At the r²SCAN level, Ga4N2AsSb (P-4m2) shows a cell volume per atom of 17.7 Å³/atom.
At the HSE06 level, the tin mercury selenide SnHg3Se4 (I-42m, tetragonal) (+2% [100] uniaxial strain) shows a cell volume per atom of 31.7 Å³/atom.
According to HSE06, the barium lanthanum niobium oxide Ba2LaNbO6 (C2/m, monoclinic) (+1.5% [010] uniaxial strain) has a cell volume per atom of 16.1 Å³/atom. In the lab, unstrained Ba2LaNbO6 (C2/m) shows a volume of 15.61 Å³/atom (300 K, diffraction).
According to r²SCAN, AuZn5 intermetallic (Cmmm, orthorhombic) has a cell volume per atom of 14.6 Å³/atom.
At the PET-OMat-S (machine-learned potential) level, the europium bismuth antimonide Eu2BiSb2 (Immm, orthorhombic) shows a cell volume per atom of 32.0 Å³/atom.
At the PBEsol level, ThSi2-type YSi2 (I41/amd) shows a cell volume per atom of 18.7 Å³/atom. Experiment gives YSi2 (P6/mmm) a volume of 17.71 Å³/atom (diffraction).
According to optB88-vdW, Hg3AsCl3 (Pm) has a cell volume per atom of 29.9 Å³/atom.
At the HSE06+D3(BJ) level, C5H13N3O3 (P-1) shows a cell volume per atom of 9.0 Å³/atom. As measured, C5H13N3O3 (P-1) has a volume of 9.02 Å³/atom (120 K, diffraction).
At the r²SCAN level, YPd intermetallic (Pm-3m, cubic) shows a cell volume per atom of 21.4 Å³/atom.
At the PET-OMat-S (machine-learned potential) level, Heusler Co2MnGa (Fm-3m) (+1.2% biaxial strain in the (001) plane) shows a cell volume per atom of 11.6 Å³/atom.
According to r²SCAN, ordered AlP0.25Sb0.75 (R3m, rhombohedral) has a cell volume per atom of 27.1 Å³/atom.
According to r²SCAN, Ir4In3Sn3 intermetallic (P2/m, monoclinic) has a cell volume per atom of 19.5 Å³/atom.